Computed values

WC gives ZrRuSi in #189 (+2.25% [1-100]/[11-20] shear strain) an average DOS within approximately ±0.2 eV of the Fermi level of 0.444 states/eV per atom.
DFT (PBE) predicts that hcp Mg (-2.4% equibiaxial strain in (11-20), other strain components zero) (remark: doubtful) has an average DOS within approximately ±0.2 eV of the Fermi level of 0.369 states/eV per atom.
r2SCAN meta-GGA gives PdSi in #216 (at a pressure of 12 GPa) an average DOS within approximately ±0.2 eV of the Fermi level of 0.387 states/eV per atom and a Fermi-surface average of v_F of 10.82 10⁵ m/s.
vdW-DF-cx gives TaWMoS6 in P3m1 (+1.5% biaxial strain in the (0001) plane, other dimensions held) an average DOS within approximately ±0.2 eV of the Fermi level of 0.274 states/eV per atom.
DFT-LDA gives Ag2HN in #160 an average DOS within approximately ±0.2 eV of the Fermi level of 0.198 states/eV per atom and a Fermi-surface average of v_F of 2.074 10⁵ m/s.
LAK predicts that CoMn in #187 has an average DOS within approximately ±0.2 eV of the Fermi level of 1.270 states/eV per atom and a Fermi-surface average of v_F of 3.166 10⁵ m/s.
Measurements on unstrained FeF2 (P42/mnm) find an ordered moment of 4 μB (for Fe, 23 K). DFT (PBEsol) predicts that FeF2 in #136 (uniaxial strain ε = -2% along [110]) (remark: not the ground state) has an average DOS within approximately ±0.2 eV of the Fermi level of 0.661 states/eV per atom, a spin polarization near the Fermi level of -100 %, a maximum atom-resolved spin moment of 3.668 μB, an energy difference ΔE with respect to the unstrained lattice of 2.960 meV per atom and a uniaxial stress (tension positive) of -3.275 GPa.
SCAN predicts that zinc-blende WC has an average DOS within approximately ±0.2 eV of the Fermi level of 0.478 states/eV per atom and a Fermi-surface average of v_F of 4.744 10⁵ m/s.
DFT-LDA gives SnCd3Se3Te in #6 (cell parameters taken from SnGe3Se3Te) an average DOS within approximately ±0.2 eV of the Fermi level of 0.175 states/eV per atom.
DFT (PBEsol) gives CoPdCu in P-3m1 (+1.5% biaxial strain in the (0001) plane) an average DOS within approximately ±0.2 eV of the Fermi level of 0.961 states/eV per atom, a spin polarization near the Fermi level of -64.47 %, a maximum atom-resolved spin moment of 1.869 μB and an energy difference ΔE with respect to the unstrained lattice of 5.231 meV per atom.
DFT (PBE) gives In4SbBi3 in Amm2 (+1.6% uniaxial strain along [010], other dimensions held) an average DOS within approximately ±0.2 eV of the Fermi level of 0.304 states/eV per atom.
DFT (PBEsol) gives Y2PICl2 in #47 an average DOS within approximately ±0.2 eV of the Fermi level of 0.234 states/eV per atom.
r2SCAN meta-GGA predicts that WTiO4 in #65 (uniaxial strain ε = +1% along [010]) has an average DOS within approximately ±0.2 eV of the Fermi level of 0.574 states/eV per atom.
DFT-LDA gives RuO2 in P42/mnm (+2.4% biaxial strain in the (001) plane) an average DOS within approximately ±0.2 eV of the Fermi level of 0.708 states/eV per atom.
In the lab, MnSi (cubic B20, P213) shows an ordered moment of 0.4 μB (for Mn, 0 K). r2SCAN meta-GGA gives MnSi in #194 (initialized in the NiAs-type phase) an average DOS within approximately ±0.2 eV of the Fermi level of 0.581 states/eV per atom, a Fermi-surface average of v_F of 4.022 10⁵ m/s, a spin polarization near the Fermi level of -21.90 % and a maximum atom-resolved spin moment of 2.226 μB.
r2SCAN+rVV10 predicts that InSb3Te6 in #160 (remark: doubtful) has an average DOS within approximately ±0.2 eV of the Fermi level of 0.058 states/eV per atom.